Calculated properties

Crystal  Space group  experiment  Functional  Average volume per atom [Å3/atom]
CrCoAl5  P4/mmm  -  r²SCAN  15
KCaHoBr6  P-31c  -  r²SCAN+rVV10  35
MnMgBaS3  Cmcm, orthorhombic  -  r²SCAN  23
CrNpO4(OH)2  P-1  -  r²SCAN+U  10
MnAgTl2Br5  Cmc21, orthorhombic  -  r²SCAN+U+rVV10  29
Cu2BaGe2O7  Pnma, orthorhombic  volume = 13.83 Å³/atom (diffraction)  r²SCAN  14
KCaYCl6  P-31c  -  r²SCAN+rVV10  30
AlAg3Mg2  Cmmm, orthorhombic  -  r²SCAN  17
C6H15NO4  C2, monoclinic  volume = 8.24 Å³/atom (173 K, diffraction)  r²SCAN+rVV10  8
Ni9SrP5  P63/mmc, hexagonal  -  r²SCAN  13
InKSiSe3  P-1, triclinic  -  r²SCAN+rVV10  29
NaSc2S3  P63/mmc  -  r²SCAN  19
In2Zn3La2  C2/m, monoclinic  -  r²SCAN  24
K2H7P3O9  P-1, triclinic  volume = 12.63 Å³/atom (diffraction)  r²SCAN  12
BaAg2K2Cl6  C2/m, monoclinic  -  r²SCAN+rVV10  31
MnVSe4  P2/m  -  r²SCAN+rVV10  21
Zr2AgLi3S6  C2/m, monoclinic  -  r²SCAN  19
C18H14AuCl2PSe  P-1, triclinic  -  r²SCAN+rVV10  12
MnCaF5  P21/c, monoclinic  MnCaF5 (P2/c): volume = 14.28 Å³/atom (293 K, diffraction)  r²SCAN+U  14
Y3CuSi2  Pnma  -  r²SCAN  22
G-phase Al16Ni7Ti6  -  -  r²SCAN  14
CaRaGe  P4/nmm, tetragonal  -  r²SCAN  36
Cu2YSb2  Cmcm, orthorhombic  -  r²SCAN  21
MgTlLiF6  P42nm, tetragonal  -  r²SCAN  12
KCaPrCl6  P-31c  -  r²SCAN+rVV10  32
ZrZn12  I4/mmm  -  r²SCAN  15
ThCuRbSe3  Cmcm, orthorhombic  -  r²SCAN+rVV10  28
Ga4Ca5  C2/m, monoclinic  -  r²SCAN  27
Zn2AgMg4  R-3m, rhombohedral  -  r²SCAN  19
KRbH  R-3m, rhombohedral  -  r²SCAN+rVV10  40
HI8  P-1, triclinic  -  r²SCAN+rVV10  39
La4BiAs2P  P2/m  -  r²SCAN+rVV10  31